Simulation summary

formula, symmetry, case, theory, remark, calculated energy gap [eV], experimental value
Sc6AlGaO2, Fmmm, -1.5% uniaxial strain parallel to [010], r²SCAN, -, 0.0, -
MgPb3S4, C2/m, (001)-plane biaxial strain: +1%, r²SCAN, -, 1.1, -
C12H8N2Te4, P-1, at 2 GPa, rVV10, -, 0.0, -
CrB-type YSi, Cmcm, -, HSE06, -, 0.0, "band gap 0 eV (metallic, no gap)"
AuNaS, Cmcm, -, PBE0, -, 3.8, -
Zn7CuO8, P4/mmm, -, HISS, doubtful, 2.4, -
HfZr2Co9, R-3m, (0001)-plane biaxial strain: -2%, r²SCAN, -, 0.0, -
MnFeCo2Pd6, P21/m, -, PBEsol, -, 0.0, -
N, R-3c, under +2.4% shear between [1-100] and [11-20], GW (G0W0@r2SCAN), -, 13.5, "N2 (Pa-3): optical gap 8.5 eV (film, 6 K, VUV absorption)"
K5AgO2Po, P4/mmm, -, mBJ, -, 2.9, -
zinc-blende MgS, -, -, LDA, -, 3.1, -
Mo2O2ICl7, P1, -, rev-vdW-DF2, -, 0.6, -